{"compound": "YRhIr", "space_group": "Imma, orthorhombic", "method": "DFT-r2SCAN", "average volume per atom [Å^3/atom]": 17.7}
{"compound": "RbKTl2Pb2", "space_group": "P4mm, tetragonal", "method": "DFT-r2SCAN", "average volume per atom [Å^3/atom]": 37.8}
{"compound": "Rb2CaGeI6", "space_group": "Fm-3m, cubic", "method": "r²SCAN+rVV10", "average volume per atom [Å^3/atom]": 43.0}
{"compound": "TlMnVCl6", "space_group": "C2", "method": "r²SCAN+U+rVV10", "average volume per atom [Å^3/atom]": 27.1}
{"compound": "C13H23BrO", "space_group": "P21", "method": "r²SCAN+rVV10", "average volume per atom [Å^3/atom]": 8.1}
{"compound": "Mg2MnI6", "space_group": "P-31m", "method": "r²SCAN+U+rVV10", "average volume per atom [Å^3/atom]": 34.2}
{"compound": "CsZnAlAs2", "space_group": "Cmme", "method": "r²SCAN+rVV10", "average volume per atom [Å^3/atom]": 28.1}
{"compound": "La2PtSe", "space_group": "R-3m, rhombohedral", "method": "r²SCAN+rVV10", "average volume per atom [Å^3/atom]": 28.2}
{"compound": "KRhHfS3", "space_group": "P21/m, monoclinic", "method": "DFT-r2SCAN", "average volume per atom [Å^3/atom]": 22.4}
{"compound": "aluminum orthoniobate (AlNbO4)", "space_group": "C2/m, monoclinic", "method": "DFT-r2SCAN", "average volume per atom [Å^3/atom]": 11.8}
{"compound": "Au3Zn", "space_group": "I4/mmm, tetragonal", "method": "DFT-r2SCAN", "average volume per atom [Å^3/atom]": 16.6, "expt.": "Au3Zn (Cmce): volume = 16.26 Å³/atom (diffraction)"}
{"compound": "C14 TiZn2", "space_group": "P63/mmc", "method": "DFT-r2SCAN", "average volume per atom [Å^3/atom]": 14.8, "expt.": "volume = 15.19 Å³/atom (diffraction)"}
{"compound": "Rb4KMg3F12", "space_group": "Im-3m, cubic", "method": "DFT-r2SCAN", "average volume per atom [Å^3/atom]": 15.5}
{"compound": "Ag10In6Ga", "space_group": "P-31m", "method": "DFT-r2SCAN", "average volume per atom [Å^3/atom]": 19.8}
{"compound": "La4ZnSi3", "space_group": "Pmm2, orthorhombic", "method": "DFT-r2SCAN", "average volume per atom [Å^3/atom]": 26.5}
{"compound": "V3CrIr6", "space_group": "P21/m", "method": "DFT-r2SCAN", "average volume per atom [Å^3/atom]": 13.7}
{"compound": "Ba2AlSbS5", "space_group": "Pnma, orthorhombic", "method": "r²SCAN+rVV10", "average volume per atom [Å^3/atom]": 26.9}
{"compound": "CsKC2", "space_group": "Pnma, orthorhombic", "method": "DFT-r2SCAN", "average volume per atom [Å^3/atom]": 27.2}
{"compound": "Ba5Bi3F", "space_group": "I4/mcm, tetragonal", "method": "r²SCAN+rVV10", "average volume per atom [Å^3/atom]": 39.2}
{"compound": "Cs2TlZn2F7", "space_group": "I4/mmm, tetragonal", "method": "DFT-r2SCAN", "average volume per atom [Å^3/atom]": 16.8}
{"compound": "LaPd2Au3", "space_group": "Imm2", "method": "DFT-r2SCAN", "average volume per atom [Å^3/atom]": 19.3}
{"compound": "NaGa(SO4)2", "space_group": "C2/m, monoclinic", "method": "DFT-r2SCAN", "average volume per atom [Å^3/atom]": 11.9}
{"compound": "C17H15NO", "space_group": "P-1, triclinic", "method": "r²SCAN+rVV10", "average volume per atom [Å^3/atom]": 9.0}
{"compound": "Ba2PdCu2", "space_group": "C2/m, monoclinic", "method": "DFT-r2SCAN", "average volume per atom [Å^3/atom]": 27.8}
{"compound": "TlHgSbTe3", "space_group": "Cmc21, orthorhombic", "method": "r²SCAN+rVV10", "average volume per atom [Å^3/atom]": 32.1}
{"compound": "TlGeBrF2", "space_group": "P21/m, monoclinic", "method": "r²SCAN+rVV10", "average volume per atom [Å^3/atom]": 23.4}
{"compound": "CrPtGa", "space_group": "Cm", "method": "DFT-r2SCAN", "average volume per atom [Å^3/atom]": 14.6}
{"compound": "Gd3Ni6Al2", "space_group": "Im-3m, cubic", "method": "DFT-r2SCAN", "average volume per atom [Å^3/atom]": 16.1, "expt.": "volume = 16.43 Å³/atom (diffraction)"}
{"compound": "Heusler MgNi2In", "method": "DFT-r2SCAN", "average volume per atom [Å^3/atom]": 14.3}
{"compound": "Y2Sc5", "space_group": "C2/m, monoclinic", "method": "DFT-r2SCAN", "average volume per atom [Å^3/atom]": 27.7}
{"compound": "Heusler Ru2TaGa", "method": "DFT-r2SCAN", "average volume per atom [Å^3/atom]": 14.5}
{"compound": "SrPtAl", "space_group": "P213", "method": "DFT-r2SCAN", "average volume per atom [Å^3/atom]": 25.2}